DFT results

r²SCAN gives Hf4LiCu (Cmmm) a near-Fermi-level density of states (DOS, window half-width ≈ 0.2 eV) of 0.554 states/eV per atom.
TASK predicts that SrC₂-II has a computed E_gap of 3.15 eV.
MACE-MPA-0 (machine-learned potential) predicts that ordered WNi₃Mg₀.₅Zn₁.₅ (I4mm, No. 107) has a transverse sound velocity v_t of the polycrystalline aggregate of 2.552 km/s and a θ_D^el of 363.5 K.
LDA predicts that WNi4 (I4/m) has an average volume per atom of 11.0 A^3/atom. Experimentally, it has a volume of 11.67 Å³/atom (diffraction).
vdW-DF2 predicts that RbCsMgBr₃Cl (Imm2, No. 44) has an electron band mass of 0.36 m0.
GGA-PBEsol predicts that ScNbO₄ (Cmc2₁, No. 36) (under biaxial strain of +2.4% in the (001) plane, other dimensions fixed) has a lowest ω_opt(Γ) (< 0 if imaginary) of -27.49 cm^-1.
BEEF-vdW predicts that RhCu (R-3m) has an in-plane ρ_0 × λ (⊥ c) of 4.931 10⁻¹⁶ Ω m² and a ρ × λ parallel to the c axis of 5.928 10⁻¹⁶ Ω m².
PET-OMat-S (machine-learned potential) predicts that ZnHfN₂ (R-3m, No. 166) has a G_H of 60.32 GPa, a VRH-averaged elastic modulus E of 161.1 GPa, an energy relative to the P3m1 phase of 74.45 meV per atom and a Poisson's ratio (Voigt–Reuss–Hill average) of 0.336.